Compound	Space group	Case	Theory	Volume [Å³ per atom]	expt.
NiTa3Si4	Pm	-	PET-OMat-S (machine-learned potential)	14.7	-
TiZrBa2O6	P4/mmm	uniaxial strain ε = +1% along [110]	PET-MAD-S 1.6 (machine-learned potential)	13.9	-
CdCu2	P63/mmc	-	PET-MAD-S 1.6 (machine-learned potential)	14.3	-
ordered Cd0.875Zn0.125Se	P3m1	-	Stillinger-Weber (force field)	27.0	-
hcp Cu	P63/mmc	-	GFN1-xTB (tight binding)	14.0	Cu (Fm-3m): volume = 11.81 Å³/atom (diffraction)
zincblende GaP	F-43m	-	LDA	20.1	volume = 20.24 Å³/atom (diffraction)
TaSiC2	P3m1	-	GGA-PBEsol	11.7	-
HgCd2S2Se	P3m1	biaxial ε_∥ = +1.6%, (0001) plane	GGA-PBE	28.1	-
NiHfGe2Si2	F222	at 3 GPa	GGA-PBE	15.3	-
ordered Mg0.5Zn0.5O	R3m	biaxial ε_∥ = +0.8%, (0001) plane	PBE+D3	12.4	-
Zn2MgO3	Imm2	at 15 GPa	rigid-ion Morse (force field)	10.8	-
InBP2	R3m	biaxial ε_∥ = -1.2%, (0001) plane	PET-OMAD-S (machine-learned potential)	17.4	-
ordered Cd0.75Hg0.25Se	Pm	-	PET-OMAD-S+D3(BJ) (machine-learned potential)	27.4	-
ordered InP0.5As0.5	P3m1	-	GFN1-xTB (tight binding)	27.2	-
VMoN2	P-3m1	-3% biaxial strain in the (0001) plane	GGA-PBEsol	8.7	-
ZrTiSi2	Pmn21	-4.5% uniaxial strain along [010]	r²SCAN	15.9	-
Cu3Co3La2	Pmmm	biaxial ε_∥ = +2.4%, (001) plane	PET-OMat-S (machine-learned potential)	16.3	-
ReTaSe4	P-6m2	-	rev-vdW-DF2	21.1	-
NbW2CN2	P3m1	at 2 GPa	r²SCAN	12.5	-
Ta3Mo3Al2C4	P3m1	-	GGA-PBEsol	12.6	-
VTi3O8	C2/m	-	SevenNet-l3i5 (machine-learned potential)	10.6	-
VNa2F6	P42/mnm	-	PBE+U	14.2	-
MgSO4	Pnma	-	MACE-MPA-0 (machine-learned potential)	11.7	volume = 11.35 Å³/atom (diffraction)
Ga2Ni2Pr3	Pbcm	-	GGA-PBE	22.0	-